Simulation summary

2H-ZnS, -2.4% biaxial strain in (0001), no Poisson relaxation / PBE / calculated smallest direct gap: 2.211 eV; vs lab value: unstrained ZnS (2H, P63mc): band gap 3.91 eV (2 K, gap at Gamma)
Pb2TiNbO6 (P4/mmm) / PW91 / density of states within about 0.2 eV of the Fermi level: 0.256 states/eV per atom
orthorhombic TiZr₂Ta₅Si₄ (Cmm2), [010] axis strained uniaxially by -2% / r2SCAN / density of states within about 0.4 eV of the Fermi level: 0.547 states/eV per atom / energy relative to the unstrained cell: 6.264 meV/atom / uniaxial stress, positive in tension: -6.281 GPa
cubic ordered BaZr₀.₅Ti₀.₅O₃ (Fm3̄m) / HSE06 / calculated band gap: 3.90 eV; vs lab value: BaZr0.5Ti0.5O3 (alloy, Pm-3m): band gap 3.3 eV (diffuse reflectance)
CsCl-type MnPd / SevenNet-l3i5 (machine-learned potential) (remark: not the ground state) / volume: 15.3 Å³/atom; vs lab value: volume 15.63 Å³/atom (diffraction)
tetragonal Li₂Cd₅ (P4/mbm) / PET-OMAD-S (machine-learned potential) / elastic constant C44: 4.90 GPa / Poisson's ratio (Hill average): 0.373 / longitudinal speed of sound in a polycrystal: 2.935 km/s / transverse speed of sound in a polycrystal: 1.322 km/s / elastic Debye temperature: 163.9 K
ilmenite-type MnGeO₃, +0.8% (0001) biaxial strain / rigid-ion Morse (force field) / energy relative to the unstrained cell: 1.768 meV/atom / mean in-plane stress, positive in tension: 3.335 GPa
tungstenite (WS₂) (P6₃/mmc), [112̄0] axis strained uniaxially by -1.5% / r2SCAN+D3(BJ) / mean transverse strain: 0.271 %
monoclinic Co₅AgCu₂ (Pm), +1.6% (100) biaxial strain / MACE-MPA-0 (machine-learned potential) / volume: 12.3 Å³/atom
hexagonal Zr₃Si₃N₈ (P6̄) / PBE / density: 4.023 g/cm³ / mean distance to the nearest neighbour: 1.843 Å / lattice constant a: 8.405 Å / lattice constant c: 3.171 Å / mean distance from the Zr site to its 4 nearest neighbours: 2.047 Å
monoclinic In₆Te₃Se₂S (Cm) / PBE+D3(BJ) / lattice constant a: 7.212 Å / lattice constant b: 12.49 Å / lattice constant c: 8.783 Å / density: 5.504 g/cm³ / mean distance to the nearest neighbour: 2.717 Å / β of the conventional cell: 105.8 °
rhombohedral Mg₇Gd₁₃Co₄ (R3m) / PBE+U / energy of formation: -0.11 eV/atom
monoclinic ordered GaP₀.₅As₀.₅ (Cm), -1% (100) biaxial strain / PBEsol (remark: doubtful) / mean electron mass: 0.08 m_e
monoclinic V₂W₃C₂N₃ (Pm), -1.5% (001) biaxial strain / r2SCAN / density of states within about 0.2 eV of the Fermi level: 0.169 states/eV per atom
tetragonal VO₂ (I4/mmm) / SevenNet-0 (machine-learned potential) / volume: 24.8 Å³/atom; vs lab value: VO2 (P21/c): volume 9.84 Å³/atom (diffraction)
NbPtSe4 (P2/m) / PBE+D3(BJ) / lattice constant a: 5.646 Å / lattice constant b: 3.624 Å / lattice constant c: 6.240 Å / density: 7.856 g/cm³ / mean distance to the nearest neighbour: 2.553 Å / β of the conventional cell: 90.77 °